Computed values

Within HSE06, the (010) surface of ZrCuSn in Pnma (8.6 Å film) is found to have a theoretical band gap E_g of 0.0 eV. Ti2RuFe2IrZnGa in I212121, no. 24 was studied in PBEsol, where its theoretical band gap E_g equals 0.0 eV. Within HISS, a (11-20)-oriented surface of Ti6GaC in R-3, no. 148 (11.6-Å-thick slab) is found to have a theoretical band gap E_g of 0.0 eV. Within PBEsol, a film with its surfaces parallel to the (110) planes of Ca3SnSe4 (~12 Å slab cut parallel to {100} of the cubic parent structure, with Mg occupying the outermost Ca sites) is found to have a theoretical band gap E_g of 0.9 eV. ZrTiTe3 in P21/m, no. 11 was studied in HSE06, where its theoretical band gap E_g equals 0.0 eV. Within HSE06, a (101) film of AuCu8 (about 10 Å thick ({311} on the underlying cubic axes)) is found to have a theoretical band gap E_g of 0.0 eV. Within PBEsol, a (11-20)-oriented surface of Ti2AgAl3 in P3m1, no. 156 (5.8-Å-thick slab) is found to have a theoretical band gap E_g of 0.0 eV. Within PBEsol, a (100)-oriented surface of In3Al2P4As in C2, no. 5 (13.6-Å-thick slab) is found to have a theoretical band gap E_g of 0.6 eV. Within PBEsol, a (11-20)-oriented surface of Au3ZnSn3 in R-3, no. 148 (7.9-Å-thick slab) is found to have a theoretical band gap E_g of 0.0 eV. Within HSE06, a (110)-oriented surface of Pt2AgB in P21/m, no. 11 (12.5-Å-thick slab) is found to have a theoretical band gap E_g of 0.0 eV. Within rev-vdW-DF2, a (110)-oriented surface of AuCu in Pm-3m, no. 221 (4.3-Å-thick slab) is found to have a theoretical band gap E_g of 0.0 eV. Within HSE06+D3(BJ), a 2D slab of 4Ha-tantalum diselenide (2-layer-thick film) is found to have a theoretical band gap E_g of 0.0 eV. When bulk TaSe2 (P63/mmc) is measured, the band gap is 0 eV (a metal, no gap). Within r²SCAN, a (010)-oriented surface of CaScNi2Al4 in Amm2, no. 38 (6.0-Å-thick slab) is found to have a theoretical band gap E_g of 0.0 eV. The (11-20) surface of MnCuGa in P-6m2 (8.1 Å film) was studied in HSE06, where its theoretical band gap E_g equals 0.0 eV. Within HSE06, a (100)-oriented surface of arsenopyrite-type rhodium diphosphide (10.6-Å-thick slab) is found to have a theoretical band gap E_g of 0.3 eV. Experiment gives bulk RhP2 (P21/c) an optical gap of 1.0 eV (powder, 298 K, approximate, diffuse reflectance). Within HISS, the (110) surface of Co4Ga3Al in P4/mmm (10.0 Å film) is found to have a theoretical band gap E_g of 0.0 eV.